Simulation summary

[DFT-r2SCAN] PbSrNb₂O₆ (lead strontium niobium oxide) [P4/mmm, No. 123]: density = 7.216 g/cc, mean nearest-neighbour (NN) spacing = 2.185 angstrom, a = 4.043 angstrom, lattice parameter c = 8.118 angstrom, average nearest-neighbor distance at the 12-coordinate Pb site = 2.886 angstrom
[DFT (LDA)] Ba₂TaSnO₆ (barium tantalum tin oxide) [P4/mmm, No. 123]: density = 7.687 g/cc, mean nearest-neighbour (NN) spacing = 2.182 angstrom, a = 5.943 angstrom, lattice parameter c = 4.099 angstrom, average nearest-neighbor distance at the 12-coordinate Ba site = 2.950 angstrom
[DFT-PBEsol] Hf-Mo-Co compound HfMoCo₄ [F4̄3m, No. 216]: density = 11.45 g/cc, mean nearest-neighbour (NN) spacing = 2.489 angstrom, a = 6.664 angstrom, average nearest-neighbor distance at the 16-coordinate Hf site = 2.793 angstrom
[DFT-PBE] BeF₂ (beryllium fluoride) [Fm3̄m, No. 225]: density = 3.278 g/cc, mean nearest-neighbour (NN) spacing = 1.977 angstrom, a = 4.567 angstrom, d_min(Be–any atom) = 1.977 angstrom [expt.: BeF2 (amorphous): density = 1.986 g/cm³ (298 K)]
[DFT (LDA)] WS3 [Pm-3m]: density = 4.762 g/cc, mean nearest-neighbour (NN) spacing = 2.302 angstrom, a = 4.605 angstrom, average nearest-neighbor distance at the 2-coordinate S site = 2.302 angstrom
[DFT-PBE] Pb₂ZrSnO₆ (lead zirconium tin oxide) [P4mm, No. 99]: density = 8.198 g/cc, mean nearest-neighbour (NN) spacing = 2.162 angstrom, a = 4.170 angstrom, mean first-shell distance at the Sn site = 2.006 angstrom
[DFT-PBE] HfTiO₄ (hafnium titanium oxide) [Cm, No. 8]: density = 6.122 g/cc, mean nearest-neighbour (NN) spacing = 1.953 angstrom [expt.: HfTiO4 (Pbcn): density = 7.21 g/cm³]
[DFT-PBEsol] In₅P₃As₂ [R3m, No. 160]: density = 5.116 g/cc, mean nearest-neighbour (NN) spacing = 2.568 angstrom, a = 4.218 angstrom, lattice parameter c = 51.63 angstrom, average nearest-neighbor distance at the 4-coordinate In site = 2.583 angstrom
[r²SCAN+D3(BJ)] HfBr₄ (hafnium bromide) [P4̄3m, No. 215]: density = 4.448 g/cc, mean nearest-neighbour (NN) spacing = 2.443 angstrom, a = 5.708 angstrom, average nearest-neighbor distance at the 4-coordinate Hf site = 2.443 angstrom [expt.: HfBr4 (cubic, Pa-3): density = 4.9 g/cm³]
[DFT-PBE] NbTaC₂ (niobium tantalum carbide) [R3̄m, No. 166]: density = 11.02 g/cc, mean nearest-neighbour (NN) spacing = 2.234 angstrom, a = 3.165 angstrom, lattice parameter c = 15.52 angstrom, average nearest-neighbor distance at the 6-coordinate Ta site = 2.230 angstrom
[DFT-PBE] WVSi2 [Pmm2]: density = 8.530 g/cc, mean nearest-neighbour (NN) spacing = 2.521 angstrom, a = 3.036 angstrom, b-axis lattice constant = 3.764 angstrom, lattice parameter c = 4.956 angstrom, average nearest-neighbor distance at the 6-coordinate Si site = 2.540 angstrom
[DFT-PBEsol] Zr₃N₄ (zirconium nitride) [I4̄3d, No. 220] (remark: doubtful): density = 5.065 g/cc [expt.: Zr3N4 (cubic (c-Zr3N4), I-43d): density = 7.15 g/cm³]
[DFT-PBEsol] Te [Pbam, No. 55], P = 4 GPa: density = 7.244 g/cc, mean nearest-neighbour (NN) spacing = 3.063 angstrom, d_min(Te–any atom) = 3.063 angstrom [expt.: Te (γ-Se type, P3121) at ambient pressure: density = 6237 kg/m³]
[DFT-PBEsol] Al3Co [Imm2]: density = 4.272 g/cc, mean nearest-neighbour (NN) spacing = 2.450 angstrom, a = 2.848 angstrom, b-axis lattice constant = 8.264 angstrom, lattice parameter c = 4.620 angstrom, average nearest-neighbor distance at the 12-coordinate Al site = 2.711 angstrom
[DFT-PBE] Sn₂C (tin carbide) [P3̄m1, No. 164]: density = 5.950 g/cc, mean nearest-neighbour (NN) spacing = 2.413 angstrom, a = 3.632 angstrom, lattice parameter c = 12.19 angstrom, mean first-shell distance at the Sn site = 3.206 angstrom
[DFT-PBE] Li-Mg-Ga compound LiMg₂Ga [Fm3̄m, No. 225]: density = 2.779 g/cc, mean nearest-neighbour (NN) spacing = 2.897 angstrom, a = 6.690 angstrom, average nearest-neighbor distance at the 8-coordinate Ga site = 2.897 angstrom [expt.: a = 6.569 Å (diffraction)]